[rev-vdW-DF2] Li2AgInCl6 (space group R3), neutral In interstitial, 30-atom cell: computed largest gap near EF = 0.689 eV, computed HOMO-LUMO gap = 0.000 eV
[hybrid DFT (HSE06)] In3Al5N8 (space group Cm), neutral N vacancy (site 5 of 8), 48-atom cell: computed largest gap near EF = 2.632 eV, computed HOMO-LUMO gap = 0.000 eV
[AM05] Ba5Ta4O15 (space group P-3m1), Ba-site Na (Na_Ba) (site 1 of 3), 1 in 5 (remark: doubtful: the moment doesn't fit the electron count, so bands are partly filled on this k-mesh): computed largest gap near EF = 2.928 eV, computed HOMO-LUMO gap = 0.000 eV [expt.: undoped Ba5Ta4O15 (hexagonal layered perovskite, P-3m1): optical gap = 3.97 eV (powder, 298 K, UV-vis diffuse reflectance)]
[TASK] Hg2Zn2OF6 (space group Fd-3m), neutral interstitial Ar atom (Ar_i), 44-atom cell: computed largest gap near EF = 1.905 eV, computed HOMO-LUMO gap = 1.905 eV
[DFT (r2SCAN)] KNaRu2O6 (space group C2/c), K-site Sr (Sr_K), 1 in 4 (remark: not the ground state; doubtful: two programs disagree under PBEsol): computed largest gap near EF = 0.285 eV
[hybrid DFT (HSE06)] Ag2Cr3TaS8 (space group R-3m): computed largest gap near EF = 0.560 eV, computed HOMO-LUMO gap = 0.560 eV, highest spin moment of any atom = 3.083 Bohr magnetons
[hybrid DFT (HSE06)] α′-Ga2S3 (space group Cc), S-site I (I_S) (site 2 of 3), 1 in 18: computed largest gap near EF = 2.171 eV, computed HOMO-LUMO gap = 0.000 eV [expt.: undoped Ga2S3 (Cc): band gap = 3.4 eV]
[DD-r2SCANH] K2InBiCl6 (space group R3), K-site Sr (Sr_K) (site 2 of 2), 1 in 8: computed largest gap near EF = 1.922 eV, cell spin magnetic moment = 1 Bohr magnetons, highest spin moment of any atom = 0.424 Bohr magnetons
[HSE12s] BiSbSeTe2, Sb-site Sn (Sn_Sb) in a sheet, 1 in 7: computed largest gap near EF = 0.495 eV, cell spin magnetic moment = 1 Bohr magnetons, highest spin moment of any atom = 0.173 Bohr magnetons
[GW (G0W0@r2SCAN)] cubic MgZrF6: computed largest gap near EF = 11.94 eV, computed HOMO-LUMO gap = 11.94 eV
[DD-r2SCANH] RbMgSbBr6 (space group P312): computed largest gap near EF = 4.938 eV, computed HOMO-LUMO gap = 4.938 eV
[DFT (PBEsol)] Rb4CuSi2O7 (space group P-1), O-site S (S_O) (site 3 of 4), 1 in 14 (remark: doubtful): computed largest gap near EF = 1.301 eV
[HSE12s] Mn2Cr3GaS8 (space group R-3m), Cu substituting for Mn, 1 in 4 (remark: doubtful: the moment doesn't fit the electron count, so bands are partly filled on this k-mesh): computed largest gap near EF = 1.630 eV, computed HOMO-LUMO gap = 0.000 eV, cell spin magnetic moment = 3 Bohr magnetons, highest spin moment of any atom = 4.481 Bohr magnetons
[hybrid DFT (HSE06)] ZnBr2, 2D sheet: computed largest gap near EF = 4.862 eV, computed HOMO-LUMO gap = 4.862 eV
[DFT (r2SCAN)] MgPb2Sn3Te6 (space group C2/m): computed largest gap near EF = 0.587 eV, computed HOMO-LUMO gap = 0.587 eV
[hybrid DFT (HSE06)] BaMgAsH (space group P3m1), As-site S (S_As), 1 in 9: computed largest gap near EF = 2.372 eV, computed HOMO-LUMO gap = 0.000 eV
[DD-RSH-CAM] CuInTe2 (space group I-42d), Sc substituting for Cu, 1 in 8: computed largest gap near EF = 0.806 eV [expt.: undoped CuInTe2 (I-42d): band gap = 1.06 eV]
[r2SCAN+D3(BJ)] HgAt2 (space group P42/nmc), Hg-site Cu (Cu_Hg), 1 in 8: computed largest gap near EF = 0.642 eV, computed HOMO-LUMO gap = 0.000 eV
[hybrid DFT (HSE06)] Zn7S4Se3 (space group R3), neutral S vacancy (V_S) (site 2 of 2), 28-atom cell: computed largest gap near EF = 2.718 eV, computed HOMO-LUMO gap = 2.718 eV
[OFR2] NiRhF6 (space group R-3), neutral F self-interstitial (F_i), 32-atom cell: computed largest gap near EF = 0.510 eV, computed HOMO-LUMO gap = 0.000 eV
[hybrid DFT (HSE06)] RbCdIrCl6 (space group P312): computed largest gap near EF = 3.841 eV, computed HOMO-LUMO gap = 3.841 eV
[r2SCAN+rVV10] hexagonal LiO (space group P63/mmc), Co substituting for Li (site 1 of 2), 1 in 36: computed largest gap near EF = 0.794 eV, computed HOMO-LUMO gap = 0.794 eV [expt.: undoped LiO (P63/mmc): optical gap = 3.0 eV (powder, 295 K, UV/Vis diffuse reflectance)]
[vdW-DF3-opt1] GeSi5 (space group P63mc): computed largest gap near EF = 0.344 eV, computed HOMO-LUMO gap = 0.344 eV
[DFT (PBEsol)] Sc4InAlN6 (space group Pmm2), C substituting for N (site 1 of 6), 1 in 24 (remark: doubtful): computed largest gap near EF = 0.355 eV